formula & space group & system & method & remark & result & experimental value \\
\hline
RbSmO2 & R-3m & - & DFT-PBEsol & - & V/N 17.6 Å³ per atom & volume = 18.23 Å³/atom (diffraction) \\
AsGaO2S & P4mm & - & DFT-r2SCAN & - & electron effective mass 0.26 m0 & - \\
B$_{2}$GeMgO$_{6}$ & R$\bar{3}$, rhombohedral & at 4 GPa & DFT-HSE06 & - & V/N 8.5 Å³ per atom & - \\
BaLi$_{4}$P$_{2}$ & R$\bar{3}$m, rhombohedral & - & SCAN+rVV10 & doubtful: the cell isn't fully relaxed & harmonic mean of the directional hole effective masses 0.529 m0 & - \\
2H-copper gallium oxide & P6$_{3}$/mmc, hexagonal & - & DFT-PBEsol & - & ε(0) 10.4 & - \\
BiS$_{4}$Tl$_{2}$Y & P$\bar{1}$, triclinic & - & DFT-r2SCAN & doubtful: it includes the strain energy of another functional's geometry & configurational energy relative to the ordered P2/m structure containing 46% unlike pairs 185.5 meV atom⁻¹ & - \\
Cs$_{2}$I$_{6}$Po & Fm$\bar{3}$m, cubic & - & optB88-vdW & - & V/N 47.2 Å³ per atom & volume = 45.52 Å³/atom (diffraction) \\
H$_{6}$Mg$_{2}$Ru & Fm$\bar{3}$m, cubic & at 3 GPa & WC & - & V/N 7.6 Å³ per atom & - \\
RuNiPd4 & Amm2 & - & PET-OMat-S (machine-learned potential) & - & formation energy 0.13 eV/atom & - \\
As$_{2}$BaMnO$_{2}$PbZn$_{2}$ & I4mm, tetragonal & - & DFT-PBEsol & - & V/N 17.9 Å³ per atom & - \\
Au$_{4}$Cu$_{3}$In & I4/mmm, tetragonal & +0.8% uniaxial strain along [100] & PET-OMAD-S (machine-learned potential) & - & V/N 15.4 Å³ per atom & - \\
Ag$_{4}$Au$_{3}$In$_{3}$Pd$_{2}$ & P3m1, trigonal & - & DFT-PBEsol & - & formation energy -0.05 eV/atom & - \\
W5Mo7 & P2/m & -2% biaxial strain in the (001) plane & EAM (force field) & - & V/N 15.5 Å³ per atom & - \\
Mn$_{4}$MoTi & F$\bar{4}$3m, cubic & +0.8% biaxial strain in the (001) plane & DFT-r2SCAN & - & V/N 12.3 Å³ per atom & - \\
monochlorosilane (SiH$_{3}$Cl) & Cmc2$_{1}$, orthorhombic & - & r2SCAN+D3(BJ) & - & V/N 15.8 Å³ per atom & - \\
NiCo6Ag & P4/mmm & - & DFT-r2SCAN & - & formation energy 0.16 eV/atom & - \\
Ru2FeAl & Fm-3m & - & TM & not the ground state; doubtful: it includes the strain energy of another functional's geometry & formation energy -0.31 eV/atom & - \\
SeTe$_{2}$ & P6$_{3}$mc, hexagonal & started as Cmc21 & DFT (LDA) & - & formation energy 0.01 eV/atom & - \\
CoFeNiPt & P4mm, tetragonal & - & DFT (LDA) & - & mean density of states in a window of roughly ±0.2 eV centred on E$_{F}$ 1.085 states/eV per atom; average electron speed at the Fermi level 2.185 10⁵ m/s; spin polarization P close to the Fermi level -68.66 %; highest spin magnetic moment among all atomic sites 2.790 Bohr magnetons & - \\
lead metasilicate (PbSiO$_{3}$) & Pmmn, orthorhombic & - & rev-vdW-DF2 & - & V/N 14.1 Å³ per atom & PbSiO3 (P2/c): volume = 14.93 Å³/atom (diffraction) \\
ZrSnPt3Se10 & P3m1 & +0.8% biaxial strain in the (0001) plane & rVV10 & - & mean density of states in a window of roughly ±0.4 eV centred on E$_{F}$ 0.237 states/eV per atom; elastic strain energy 1.309 meV atom⁻¹; average in-plane normal stress (+ tensile, − compressive) 1.097 GPa & - \\
C$_{3}$Ge$_{10}$Pb & Imm2, orthorhombic & - & BEEF-vdW & - & calculated VBM–CBM gap 0.00 eV & - \\
copper aluminum ditelluride (CuAlTe$_{2}$) & Pmn2$_{1}$, orthorhombic & - & SevenNet-0 (machine-learned potential) & - & V/N 28.1 Å³ per atom & - \\
zinc silicate (Zn$_{2}$SiO$_{4}$) & I$\bar{4}$2d, tetragonal & at 7.5 GPa & DFT-HSE06 & - & calculated VBM–CBM gap 4.94 eV & Zn2SiO4 (willemite, R-3) at ambient pressure: band gap = 5.4 eV \\